Simulation summary

Crystal; Space group; Case; Theory; Remark; Result; experimental value
ScGeTaO6; P42nm; (100) surface, 9.3 Å film; HSE06; -; calculated energy band gap 4.3 eV; -
EuGe2-type barium disilicide; -; -; HSE06; doubtful: it includes the strain energy of another functional's geometry; enthalpy of formation -0.4 eV per atom; BaSi2 (Pnma): formation enthalpy = -140 kJ/mol (powder, Knudsen effusion vapour pressures)
Pt4MoW; -; (110) film, about 8 Å thick; GGA-PBEsol; -; density of states within about 0.2 eV of the Fermi energy 0.893 states/eV per atom; -
TiRb2F5; Immm; (010)-oriented surface, 9.5 Å film; GGA-PBEsol; -; "density of states within about 0.2 eV of the Fermi energy 0.444 states/eV per atom; spin polarization near E_F 90.81 %; largest local magnetic moment (spin contribution) 0.822 μ_B"; -
Sc6SeS5; C2/m; oxygen substitutional on sulfur (O_S) (site 2 of 3), 1 in 20; r²SCAN; -; ΔE_sub -0.6 eV; -
A15 NiV3; -; cadmium substitutional on nickel (Cd_Ni), 1 in 8; r2SCAN+rVV10; -; density of states within about 0.4 eV of the Fermi energy 1.278 states/eV per atom; -
RhHg2; P4/mmm; neutral Hg vacancy, 24-atom cell, Rh-rich; r²SCAN; -; formation energy 1.8 eV; -
MgZnS2; Pnma; (010) surface, 7.3 Å film; HSE06; doubtful: the cells may differ in a second way, such as a distortion that only some of them made, so their differences needn't come from the stated change; calculated energy band gap 3.9 eV; -